Li2BaCd2Ge2 [R-3m] | PBEsol | average volume per atom 22.1 Å³/atom
Ca2ScAgS4 [P2/m], +2.4% [100] uniaxial strain | HSE06 | a 6.837 angstrom | unit-cell parameter b 3.902 angstrom | lattice parameter c 6.807 angstrom | mass per unit volume 3.511 g/cc | mean nearest-neighbour (NN) spacing 2.702 angstrom | shortest bond length from Ca to its first coordination sphere 2.769 angstrom
C9H9NO2 [P-1], +2.4% biaxial strain in the (001) plane | HSE06+D3 | computed E_g (direct) 4.155 eV | strain energy per atom 0.304 meV per atom | average in-plane stress (σ_xx + σ_yy)/2 (tensile > 0) 0.461 GPa
CaAuP [P63/mmc] | SCAN | average volume per atom 20.4 Å³/atom; vs lab value: volume = 20.47 Å³/atom (diffraction)
MnMo5 [Cmmm] | r2SCAN (remark: not the ground state) | incompressibility 227 GPa
Pb3Cl4Br2 [P-3m1] | LDA | elastic stiffness coefficient c33 61.37 GPa | elastic stiffness coefficient c44 17.95 GPa | Poisson's ratio ν_H in the Hill approximation 0.397 | polycrystalline P-wave velocity 3.344 km s⁻¹ | transverse sound velocity v_t of the polycrystalline aggregate 1.380 km s⁻¹ | θ_D^el 153.4 K
CdTlSbS [R3m] | BLYP (remark: without LO-TO splitting) | ω_max(Γ) 204 cm^-1
CaPtS3 [P63/mmc] | vdW-DF-C09 (remark: doubtful: it includes the strain energy of another functional's geometry) | ΔH_f -0.96 eV atom⁻¹
V2RuNi3 [P4/mmm] | HSE06 | incompressibility 245 GPa
Fe6CoPt2Ni [P4mm] | SevenNet-l3i5 (machine-learned potential) | elastic stiffness coefficient c44 77.85 GPa | Poisson's ratio ν_H in the Hill approximation 0.372 | polycrystalline P-wave velocity 4.621 km s⁻¹ | transverse sound velocity v_t of the polycrystalline aggregate 2.088 km s⁻¹ | θ_D^el 301.0 K
CdPb4Se5 [I4/mmm] | r2SCAN | average volume per atom 28.4 Å³/atom
OsSn2 [I4/mcm], -1.5% uniaxial strain along [100] | PET-MAD-S 1.6 (machine-learned potential) | strain energy per atom 2.312 meV per atom | longitudinal stress in uniaxial tension (+) or compression (−) -2.551 GPa
C6H14N4O4Te2 [P-1] | rVV10 | hole conductivity effective mass (directional harmonic mean) 1.377 m_0
TiSn4 [Cmmm] | r2SCAN+D3(BJ) | ΔH_f -0.16 eV atom⁻¹
MgPbZn2Se2S2 [Cm] | TASK | hole conductivity effective mass (directional harmonic mean) 0.785 m_0
ScRuCuSn [F-43m], cell parameters taken from ScCoCuSn | TASK | DOS within ~0.2 eV of E_F 0.574 states/eV per atom | mean magnitude of the group velocity on the Fermi surface 4.962 10⁵ m/s
Bi3AsTe6 [R3m] | PBEsol0 | computed band gap E_g 1.06 eV
β-Cr2N [P-31m] | HSE06 | computed band gap E_g 0.00 eV; vs lab value: band gap = 0 eV (metallic, no gap)
K2Fe2AlGaH12 [C2], ε_biax = +3% in the (001) plane | r2SCANh | computed E_g (direct) 2.856 eV
NbPtS4 [P2/m] | r2SCAN+D3(BJ) | DOS within ~0.2 eV of E_F 0.582 states/eV per atom
BaGa2Se4 [Cccm], +2.25% biaxial strain in (010), no Poisson relaxation | r2SCAN | computed E_g (direct) 2.440 eV
Ba4AsTe2Br [I4/mmm], cell parameters taken from Ba4SbTe2Br | HSE06 | incompressibility 24 GPa
Cd2SnGeBi4 [Ama2] | MACE-MPA-0 (machine-learned potential) (remark: without LO-TO splitting) | ω_max(Γ) 154 cm^-1
CdSnO3 [R-3], at a pressure of 10 GPa | SCAN0 | computed band gap E_g 4.16 eV; vs lab value: CdSnO3 (ilmenite, R-3) at ambient pressure: band gap = 3.07 eV
Zn2Si2P3Sb [C2] | PBEsol | ⟨d_NN⟩ (P site, 4-fold coordination) 2.322 angstrom
MgRhCuZn [Pmmm] | HSE06 | DOS within ~0.2 eV of E_F 0.210 states/eV per atom | mean magnitude of the group velocity on the Fermi surface 8.975 10⁵ m/s
PdPtNi2Ge2 [P4mm] | PBEsol | ΔH_f -0.47 eV atom⁻¹
Ti2S3 [R-3], -1.5% [11-20] uniaxial strain | r2SCAN | average volume per atom 17.5 Å³/atom
Mn3CoPtNi7 [Pmm2] | optB86b-vdW | net spin moment 1.27 μB per atom
Zr4VN5 [R-3m] | PET-OMAD-S (machine-learned potential) | average volume per atom 11.1 Å³/atom
YSnGe [P63/mmc] | HSE06 | computed band gap E_g 0.00 eV
Cd2SeTe [Pmn21] | rSCAN | computed band gap E_g 0.81 eV